Simulation summary

AuAgSn3 intermetallic (No. 5); WC; bulk modulus K: 56 GPa
Ga3As2P (No. 156); GFN1-xTB (tight binding); bulk modulus K: 61 GPa
In2ScAlO6 (P4/mmm); GGA-PBEsol; bulk modulus K: 165 GPa
CuBiO3 (copper bismuth oxide) (No. 167); GGA-PBE; bulk modulus K: 94 GPa
HfWMo2N4 (hafnium tungsten molybdenum nitride) (No. 10); GGA-PBE; bulk modulus K: 326 GPa
indium nitride (InN); AM05; bulk modulus K: 133 GPa; vs measured: bulk modulus = 140 GPa (wurtzite, 300 K, adiabatic, derived from measured elastic constants)
TiAsCl (No. 156); DFT-LDA; bulk modulus K: 39 GPa
Zn3SeTe2 (No. 156); PET-OMat-S+D3(BJ) (machine-learned potential); bulk modulus K: 52 GPa
Cs2TiWCl6 (cesium titanium tungsten chloride) (No. 164); PET-MAD-S 1.6 (machine-learned potential); bulk modulus K: 23 GPa
Mn3RhN (manganese rhodium nitride) (No. 221); PET-OMat-S (machine-learned potential); bulk modulus K: 147 GPa
ordered Ge1.5Si1.5N4 (No. 146); GGA-PBE; bulk modulus K: 218 GPa
Ge3C (No. 156); DFT-LDA; bulk modulus K: 103 GPa
B2 MgAu (Pm-3m); r2SCAN+rVV10; bulk modulus K: 97 GPa
CuCdS2 (copper cadmium sulfide) (No. 115); DFT-LDA; bulk modulus K: 89 GPa
Ge3Si (P-4m2); GFN1-xTB (tight binding); bulk modulus K: 73 GPa
rhombohedral Sb2Se3 (R-3m); PET-OMAD-S+D3(BJ) (machine-learned potential); bulk modulus K: 49 GPa; vs measured: Sb2Se3 (Pnma): bulk modulus = 32.7 GPa (powder, pressure-volume equation of state)